As measured, ZnO (P63mc) has a volume of 11.90 Å³/atom (298 K, diffraction). GGA-PBEsol gives B1 zinc monoxide a mean atomic volume of 10 A^3/atom.

GGA-PBE predicts that the Au-Cu-In compound AuCu₉In₂ (Cmmm, orthorhombic) (at 6 GPa) has a mean atomic volume of 14 A^3/atom.

PET-OMat-S (machine-learned potential) predicts that MgSn₂Cd₂S₅ (magnesium tin cadmium sulfide) (Imm2, orthorhombic) (+1.6% biaxial strain in the (010) plane) has a mean atomic volume of 22 A^3/atom.

r²SCAN predicts that Nb₂CN (P4/mmm, tetragonal) has a mean atomic volume of 11 A^3/atom.

Measurements on unstrained SiC (24-layer polytype, R3m) find a volume of 10.37 Å³/atom (diffraction). GGA-PBE gives 24R-carborundum (-1.2% biaxial strain in the (0001) plane) a mean atomic volume of 10 A^3/atom.

GGA-PBE gives Sm₃Cr₄Ge₂Si₂ (Immm, orthorhombic) a mean atomic volume of 19 A^3/atom.

PET-MAD-S 1.6 (machine-learned potential) gives MgZnO₂ (magnesium zinc oxide) (C2/m, monoclinic) a mean atomic volume of 10 A^3/atom.

GGA-PBE predicts that Ge₃C (P3m1, trigonal) (at 4 GPa) has a mean atomic volume of 17 A^3/atom.

As measured, unstrained MnS2 (Pa-3) has a volume of 18.76 Å³/atom (diffraction). GGA-PBEsol predicts that manganese disulphide (Pnma, orthorhombic) (-0.8% biaxial strain in the (001) plane) has a mean atomic volume of 15 A^3/atom.

In the lab, Ca2TiSiO6 (Fm-3m) shows a volume of 10.17 Å³/atom (diffraction). rigid-ion Morse (force field) predicts that Ca₂TiSiO₆ (P4/mmm, tetragonal) (P4/mmm order with 33% unlike pairs) has a mean atomic volume of 11 A^3/atom.

WC gives the Mn-Fe-Pt-Ni compound MnFe₂PtNi₈ (Pmmm, orthorhombic) a mean atomic volume of 11 A^3/atom.

GGA-PBEsol gives the Co-Cu-Sn compound Co₃Cu₃Sn₂ (Pmm2, orthorhombic) a mean atomic volume of 13 A^3/atom.